Simulation summary

- ordered GeS0.4Te0.6 [Cm]: GGA-PBEsol cell volume per atom 23.3 Å³/atom
- ordered Mg0.25Cd0.75O [Pm-3m]: PET-MAD-S 1.6 (machine-learned potential) cell volume per atom 12.3 Å³/atom
- Cu2Cd Laves phase [P63/mmc]: PET-OMat-S (machine-learned potential) cell volume per atom 14.8 Å³/atom
- Al1 Co3 Fe2 [P4/mmm]: GGA-PBE cell volume per atom 11.6 Å³/atom
- Nb1 S3 Se1 Te4 W3 [Pm]: PBE+D3(BJ) cell volume per atom 21.4 Å³/atom
- Cs4HfZrBr12 [R-3m]: GGA-PBEsol cell volume per atom 34.9 Å³/atom
- Ag2 Bi1 Cs4 Sb1 [Amm2]: PET-MAD-S 1.6 (machine-learned potential) cell volume per atom 42.9 Å³/atom
- C1 N4 Si2 [Aea2]: PET-OMat-S+D3(BJ) (machine-learned potential) cell volume per atom 13.2 Å³/atom
- Ge2 Ir1 Ni1 Pd2 [P-4m2]: GGA-PBE cell volume per atom 14.9 Å³/atom
- rutile-type OsO2: PW91 cell volume per atom 10.9 Å³/atom [observed: volume 10.75 Å³/atom (diffraction)]
- Ni1 Ru1 Si2 [P4/mmm]: SevenNet-l3i5 (machine-learned potential) cell volume per atom 12.1 Å³/atom
- Lu1 O8 Si2 Ta1 [I-4m2]: GGA-PBEsol cell volume per atom 10.7 Å³/atom
- B2 ScCu [Pm-3m]: GGA-PBE cell volume per atom 17.3 Å³/atom [observed: volume 17.26 Å³/atom (diffraction)]
- Al2O3 [P3121]: GGA-PBEsol cell volume per atom 12.3 Å³/atom [observed: Al2O3 (R-3c): volume 8.50 Å³/atom (diffraction)]
- B2 Nb2 O1 S7 [Cm]: GGA-PBEsol cell volume per atom 16.2 Å³/atom
- Ni3Si [Pm-3m]: GGA-PBEsol cell volume per atom 10.4 Å³/atom
- ordered Si0.5Sn0.5 [F-43m]: GGA-PBE cell volume per atom 27.9 Å³/atom
- Na1 O3 Ta1 [R-3]: GGA-PBE cell volume per atom 13.3 Å³/atom [observed: Na1 O3 Ta1 (Pnma): volume 12.54 Å³/atom (diffraction)]
- tetragonal GeO2: SevenNet-0+D3(BJ) (machine-learned potential) cell volume per atom 9.6 Å³/atom [observed: volume 9.23 Å³/atom (diffraction)]
- Cd1 Ni4 O8 Zn1 [I-4]: PET-OMat-S (machine-learned potential) cell volume per atom 10.8 Å³/atom
- InAlO3 [R3c]: SevenNet-0 (machine-learned potential) cell volume per atom 10.6 Å³/atom
- Cd3 Nb2 P2 Sb2 [Cmm2]: GGA-PBEsol cell volume per atom 24.3 Å³/atom
- Ga1 In1 N1 Sb1 [P3m1]: MACE-MPA-0 (machine-learned potential) cell volume per atom 22.4 Å³/atom
- Hf1 Mg1 O3 [C2/m]: GGA-PBE cell volume per atom 12.9 Å³/atom